Simulation summary

DFT (r2SCAN) predicts that C3 Ta2 V1 (No. 71) has an average volume per atom of 10 Å3/atom.

DFT (r2SCAN) gives C substituting for N (next to 2 Hf and 4 Zr) in HfZrN2 (C2/m) (25% C) a DOS within ~0.4 eV of EF of 0.268 states/eV per atom.

HSE06@PBE predicts that Hf3 O8 Sn1 (No. 3) has a calculated energy band gap of 5.6 eV.

DFT (LDA) gives a neutral O vacancy in spinel CdGa2O4 (Fd-3m) (28-atom cell, from the pure elements) (remark: doubtful: it includes the strain energy of another functional's geometry) a defect formation enthalpy ΔHf of 4.3 eV.

DFT (PBEsol) predicts that Sn substituting for Al (next to 2 Co and 6 Ru) in RuCoAl2 (R-3m) (25% Sn) has a DOS within ~0.4 eV of EF of 0.314 states/eV per atom.

HSEsol predicts that Sb at the Se position in S1 Se1 Sn1 (No. 156) (-1.2% biaxial strain in the (0001) plane, 1/9 doping) has a calculated gap between the highest occupied and lowest unoccupied levels of 0.107 eV and a maximum site-projected spin moment of 0.215 μB.

DFT (PBE) predicts that a neutral Te vacancy defect in Be4 O7 Te1 (No. 216) (calculated in a cell of 48 atoms) (remark: doubtful) has a total spin magnetic moment of the cell of 6.001 μB.

DFT (r2SCAN) gives a neutral Y vacancy defect in C14 Mg2Y (No. 194) (Y-rich case, periodic cell with 36 atoms) a defect formation enthalpy ΔHf of 2.0 eV.

DFT (PBE) predicts that a neutral Ge vacancy defect in Ge1 Mg1 S1 Se1 (No. 160) (calculated in a cell of 28 atoms) has a mean radial displacement of the defect's first coordination shell (positive outward) of 0.067 Å and a greatest distance moved by any host atom of 0.153 Å.

DFT (PBE) gives Sn1 Ti2 Zn1(110) surface (No. 47) (4.7 Å thick) a surface energy σ of 1.3 J/m^2.

DFT (PBEsol) gives Ba2LaNbO6 (C2/m) a calculated energy band gap of 3.1 eV.

DFT (r2SCAN) predicts that Cd3 Mg1 S2 Te2(11-20) surface (No. 160) (4.3 Å thick) (remark: doubtful: it includes the strain energy of another functional's geometry) has a surface energy σ of 0.3 J/m^2.

DFT (PBEsol) predicts that neutral Fe on the Al site (next to 8 Al and 2 Fe) in Al9 Ba1 Fe1 Ni1 (No. 187) (calculated in a cell of 24 atoms) has a mean radial displacement of the defect's first coordination shell (positive outward) of -0.042 Å and a greatest distance moved by any host atom of 0.095 Å.

PBEsol+D3(BJ) gives the (001) surface of BaSeS3 (P21/m) (13.6 Å film) an IP of 4.9 eV.

HSE06@PBE gives B1 NaBr(110) surface (4.2 Å thick) a calculated energy band gap of 5.0 eV. In the lab, bulk NaBr (Fm-3m) shows a band gap of 7.1 eV.

DFT (r2SCAN) gives Nb substituting for Ti (site 2 of 2) in Ti2HfCN2 (Imm2) (1 in 10) a DOS within ~0.4 eV of EF of 0.340 states/eV per atom.